First-principles data

In4BiSb3 (P-43m) by r2SCAN → volume 36.0 Å³/atom
La5YSc2O12 (No. 1) by r2SCAN → volume 16.1 Å³/atom
ZrIn6 (No. 225) by MACE-MPA-0 (machine-learned potential) → volume 25.6 Å³/atom
Cd3BeSeTe3 (No. 25) by PET-OMAD-S (machine-learned potential) → volume 29.3 Å³/atom
Sc4Ir3 (R-3m) by SevenNet-l3i5 (machine-learned potential) → volume 19.4 Å³/atom
ordered Mg0.5Cd0.5S (No. 156), -3% [1-100] uniaxial strain by PBEsol → volume 23.5 Å³/atom
D022 TaPd3 (I4/mmm) by TM → volume 15.1 Å³/atom; vs lab value: volume = 15.01 Å³/atom (diffraction)
ordered CdS0.5Te0.25Se0.25 (No. 119) by PBEsol → volume 22.2 Å³/atom
MgCd4ZnO6 (No. 6) by PBEsol → volume 17.8 Å³/atom
delta-NbNi3, +1% [010] uniaxial strain by r2SCAN+rVV10 → volume 12.0 Å³/atom; vs lab value: unstrained NbNi3 (Pmmn): volume = 12.44 Å³/atom (diffraction)
Ni2In-type CaH2 (No. 194), starting from the Cmcm structure by SCAN+rVV10 → volume 11.0 Å³/atom; vs lab value: CaH2 (Pnma): volume = 12.25 Å³/atom (150 K, diffraction)
TiRhCuAl (No. 216) by MS-B86bl → volume 13.9 Å³/atom
Pd8Te (No. 139), +2% [001] uniaxial strain by r2SCAN → volume 15.6 Å³/atom
CoSn4 (Ccce) by PBEsol → volume 21.6 Å³/atom
CsClF6 (No. 148), -1.6% isotropic strain within the (0001) plane by SevenNet-l3i5 (machine-learned potential) → volume 18.3 Å³/atom
TiNbC (No. 160) by SCAN → volume 13.7 Å³/atom
Sc2O (No. 141) by PBEsol → volume 15.1 Å³/atom
Ti3Fe2Ni (No. 123) by PBEsol → volume 12.6 Å³/atom
scheelite ScVO4 by PBEsol → volume 10.3 Å³/atom; vs lab value: ScVO4 (I41/amd): volume = 11.79 Å³/atom (296 K, diffraction)
Ta3Mn3Ir3Al2Tl (No. 44), -2.25% isotropic strain within the (001) plane by r2SCAN → volume 14.3 Å³/atom
KPd2P2 (No. 139) by HSE06 → volume 21.9 Å³/atom
rock-salt PbSe (Fm-3m), +1% biaxial strain in the (110) plane by r2SCAN+rVV10 → volume 29.3 Å³/atom; vs lab value: unstrained PbSe (Fm-3m): volume = 28.45 Å³/atom (120 K, diffraction)
Hf2ZrCN2 (P3m1), +3% uniaxial strain along [11-20] by optB86b-vdW → volume 12.2 Å³/atom
HgCd4SeTe4 (R3m), +0.75% biaxial strain in the (0001) plane by PBEsol → volume 33.3 Å³/atom
AgZn2InSe4 (No. 121), -4.5% isotropic strain within the (001) plane by PBEsol → volume 23.8 Å³/atom
RuCu3Ni2 (No. 156) by PBEsol → volume 11.5 Å³/atom
Rb3NbSeTe3 (No. 160) by r2SCAN → volume 42.1 Å³/atom
Nb5Pd (No. 65), -2% isotropic strain within the (010) plane by PBEsol → volume 16.7 Å³/atom
Li2GeSSe2 (No. 44) by LC-ωPBE → volume 21.5 Å³/atom
BiGaO3 (No. 8), +2% isotropic strain within the (001) plane by PBEsol → volume 13.2 Å³/atom
ordered In0.25Al0.75P0.5Sb0.5 (No. 160), +1% isotropic strain within the (0001) plane by PBEsol+D3(BJ)+SOC → volume 25.4 Å³/atom
L12 Fe3Pt (No. 221), -2.4% isotropic strain within the (110) plane by r2SCAN+rVV10 → volume 12.9 Å³/atom; vs lab value: unstrained Fe3Pt (Pm-3m): volume = 12.97 Å³/atom (diffraction)